We ran vdW-DF-cx on SiSn (Fm-3m) and found that its volume is 22 Å³ per atom. When theta-alumina (+1.2% uniaxial strain along [001]) is calculated with GGA-PBEsol, the volume is 9 Å³ per atom. Experiment gives unstrained Al2O3 (C2/m) a volume of 9.37 Å³/atom (diffraction). When wurtzite cadmium oxide is calculated with GGA-PBE, the volume is 17 Å³ per atom. When CdO (Fm-3m) is measured, the volume is 12.95 Å³/atom (diffraction). When purple plague (Al2Au) (Fm-3m) is calculated with GGA-PBEsol, the volume is 18 Å³ per atom. In experiments on Al2Au (Fm-3m), the volume is 18.00 Å³/atom (diffraction).